Computed values

Task: estimate the DFT-LDA result for NiAs-type PdTe (-1.5% biaxial strain in the (0001) plane).
Answer: electronic DOS in a window of about ±0.2 eV centered on the Fermi energy 0.483 states/eV per atom, average Fermi velocity 5.891 10⁵ m/s, energy relative to the unstrained structure 5.800 meV/atom and average in-plane normal stress (+ tensile, − compressive) -2.859 GPa

Q: What does r2SCAN meta-GGA give for TiH2 (P42/mnm)?
A: The electronic DOS in a window of about ±0.2 eV centered on the Fermi energy is 0.296 states/eV per atom, the Drude plasma energy ħω_p averaged over directions is 2.252 eV, the intraband plasma energy for polarisation parallel to the basal plane is 2.292 eV, the free-carrier plasma energy in the c direction is 2.171 eV, the direction-averaged ρλ is 32.61 10⁻¹⁶ Ω m² and the ab-plane ρ × λ is 30.94 10⁻¹⁶ Ω m².

Task: estimate the LAK result for A15 V3Sn (Pm-3n).
Answer: electronic DOS in a window of about ±0.2 eV centered on the Fermi energy 1.140 states/eV per atom

Q: What does r2SCAN meta-GGA give for BaAg2As2 (I4/mmm)?
A: The electronic DOS in a window of about ±0.2 eV centered on the Fermi energy is 0.327 states/eV per atom, the Drude plasma energy ħω_p averaged over directions is 2.664 eV, the intraband plasma energy for polarisation parallel to the basal plane is 2.505 eV, the free-carrier plasma energy in the c direction is 2.957 eV, the direction-averaged ρλ is 34.12 10⁻¹⁶ Ω m² and the ab-plane ρ × λ is 42.18 10⁻¹⁶ Ω m².

Task: estimate the DFT (PBEsol) result for AgTi (I41/amd).
Answer: electronic DOS in a window of about ±0.2 eV centered on the Fermi energy 1.014 states/eV per atom, average Fermi velocity 2.515 10⁵ m/s, spin polarization around the Fermi energy 53.13 %, largest atomic spin magnetic moment 1.043 μ_B, Drude plasma energy ħω_p averaged over directions 3.918 eV and intraband plasma energy for polarisation parallel to the basal plane 3.814 eV

Task: estimate the DFT (PBEsol) result for L11 PtCu (+4.5% uniaxial strain along [0001]) (remark: doubtful).
Answer: electronic DOS in a window of about ±0.2 eV centered on the Fermi energy 0.407 states/eV per atom

Task: estimate the DFT (PBE) result for D022 TiAl3.
Answer: electronic DOS in a window of about ±0.2 eV centered on the Fermi energy 0.442 states/eV per atom and average Fermi velocity 4.576 10⁵ m/s

Q: What does DFT (PBEsol) give for NiAgIn2 (Fm-3m)?
A: The electronic DOS in a window of about ±0.2 eV centered on the Fermi energy is 0.274 states/eV per atom, the average Fermi velocity is 10.07 10⁵ m/s, the Drude plasma energy ħω_p averaged over directions is 6.723 eV and the direction-averaged ρλ is 11.82 10⁻¹⁶ Ω m².

Task: estimate the PBEsol+D3(BJ) result for L10 AuCu (P4/mmm) (+1.5% biaxial strain in the (001) plane).
Answer: electronic DOS in a window of about ±0.2 eV centered on the Fermi energy 0.303 states/eV per atom, average Fermi velocity 11.27 10⁵ m/s and average in-plane normal stress (+ tensile, − compressive) 0.997 GPa

Q: What does DFT (PBEsol) give for hcp Zn?
A: The electronic DOS in a window of about ±0.2 eV centered on the Fermi energy is 0.175 states/eV per atom, the Drude plasma energy ħω_p averaged over directions is 9.268 eV, the intraband plasma energy for polarisation parallel to the basal plane is 8.532 eV, the free-carrier plasma energy in the c direction is 10.59 eV, the direction-averaged ρλ is 9.100 10⁻¹⁶ Ω m² and the ab-plane ρ × λ is 10.37 10⁻¹⁶ Ω m².
In the lab, it shows a plasma energy of 10 eV and a plasma energy of 10.01 eV.

Task: estimate the r2SCAN meta-GGA result for rocksalt ZrC (-1.5% biaxial strain in the (001) plane).
Answer: electronic DOS in a window of about ±0.2 eV centered on the Fermi energy 0.132 states/eV per atom, Drude plasma energy ħω_p averaged over directions 3.232 eV, intraband plasma energy for polarisation parallel to the basal plane 3.228 eV, free-carrier plasma energy in the c direction 3.240 eV, direction-averaged ρλ 32.20 10⁻¹⁶ Ω m² and ab-plane ρ × λ 32.71 10⁻¹⁶ Ω m²

Task: estimate the DFT (PBEsol) result for NiAs-type RhTe.
Answer: electronic DOS in a window of about ±0.2 eV centered on the Fermi energy 0.612 states/eV per atom, average Fermi velocity 5.675 10⁵ m/s, Drude plasma energy ħω_p averaged over directions 5.848 eV, intraband plasma energy for polarisation parallel to the basal plane 5.453 eV, free-carrier plasma energy in the c direction 6.566 eV and direction-averaged ρλ 9.947 10⁻¹⁶ Ω m²

Task: estimate the optB88-vdW result for WMoGe2Si2 (P4/mmm).
Answer: electronic DOS in a window of about ±0.2 eV centered on the Fermi energy 0.176 states/eV per atom

Q: What does DFT (PBE) give for L12 ScAl3?
A: The electronic DOS in a window of about ±0.2 eV centered on the Fermi energy is 0.340 states/eV per atom.

Task: estimate the DFT (PBE) result for hcp Y (P63/mmc).
Answer: electronic DOS in a window of about ±0.2 eV centered on the Fermi energy 1.933 states/eV per atom, average Fermi velocity 2.810 10⁵ m/s, Drude plasma energy ħω_p averaged over directions 3.989 eV, intraband plasma energy for polarisation parallel to the basal plane 3.340 eV, free-carrier plasma energy in the c direction 5.042 eV and direction-averaged ρλ 10.32 10⁻¹⁶ Ω m²

Task: estimate the DFT (PBEsol) result for Ga2Cu (P-3m1) (on the lattice of Al2Cu).
Answer: electronic DOS in a window of about ±0.2 eV centered on the Fermi energy 0.281 states/eV per atom and average Fermi velocity 10.49 10⁵ m/s

Q: What does DFT (PBE) give for α-Pt2Si?
A: The electronic DOS in a window of about ±0.2 eV centered on the Fermi energy is 0.255 states/eV per atom and the average Fermi velocity is 10.44 10⁵ m/s.

Task: estimate the r2SCAN meta-GGA result for B2 AuZn (Pm-3m) (+1% uniaxial strain along [111], other dimensions held).
Answer: electronic DOS in a window of about ±0.2 eV centered on the Fermi energy 0.224 states/eV per atom, average Fermi velocity 15.87 10⁵ m/s, Drude plasma energy ħω_p averaged over directions 9.715 eV, intraband plasma energy for polarisation parallel to the basal plane 9.701 eV, free-carrier plasma energy in the c direction 9.743 eV and direction-averaged ρλ 8.171 10⁻¹⁶ Ω m²

Task: estimate the vdW-DF-cx result for NbIr (P4/mmm).
Answer: electronic DOS in a window of about ±0.2 eV centered on the Fermi energy 0.802 states/eV per atom, average Fermi velocity 6.266 10⁵ m/s, Drude plasma energy ħω_p averaged over directions 7.928 eV, intraband plasma energy for polarisation parallel to the basal plane 7.983 eV, free-carrier plasma energy in the c direction 7.818 eV and direction-averaged ρλ 5.746 10⁻¹⁶ Ω m²

Q: What does DFT (PBE) give for Ba2N (R-3m) (at 0.5 GPa)?
A: The electronic DOS in a window of about ±0.2 eV centered on the Fermi energy is 0.630 states/eV per atom and the average Fermi velocity is 2.817 10⁵ m/s.

Q: What does DFT (PBE) give for Nb2Hf2C3 (I4/mmm)?
A: The electronic DOS in a window of about ±0.2 eV centered on the Fermi energy is 0.643 states/eV per atom.

Q: What does DFT-LDA give for NbVN2 (P-6m2)?
A: The electronic DOS in a window of about ±0.2 eV centered on the Fermi energy is 0.171 states/eV per atom and the average Fermi velocity is 2.526 10⁵ m/s.

Q: What does DFT (PBEsol) give for hexagonal HfB2?
A: The electronic DOS in a window of about ±0.2 eV centered on the Fermi energy is 0.101 states/eV per atom, the Voigt–Reuss–Hill shear modulus is 254.7 GPa, the Hill-averaged Young's modulus is 578.3 GPa, the elastic stiffness constant C11 is 621.3 GPa, the elastic stiffness constant C12 is 70.42 GPa and the elastic stiffness constant C13 is 131.5 GPa.
Experimentally, it has a shear modulus of 228 GPa and a Young's modulus of 500 GPa (AlB2 type).

Task: estimate the DFT (PBEsol) result for bcc Cr (at 8 GPa).
Answer: electronic DOS in a window of about ±0.2 eV centered on the Fermi energy 0.671 states/eV per atom, average Fermi velocity 5.536 10⁵ m/s, Voigt–Reuss–Hill shear modulus 138.8 GPa, Hill-averaged Young's modulus 363.5 GPa, elastic stiffness constant C11 580.3 GPa and elastic stiffness constant C12 187.5 GPa
When Cr (Im-3m) at ambient pressure is measured, the shear modulus is 115 GPa (handbook value). When Cr (bcc, Im-3m) at ambient pressure is measured, the Young's modulus is 279 GPa, the C11 is 339.8 GPa (298 K) and the C12 is 67.8 GPa (single crystal, 298 K).